DFT results

1. BCaRu2Zn2 (#123): hybrid DFT (HSE06) volume 16 Å³/atom
2. VB (I41/amd): PET-OMAD-S (machine-learned potential) volume 9 Å³/atom; vs measured: VB (Cmcm): volume = 9.16 Å³/atom (295 K, diffraction)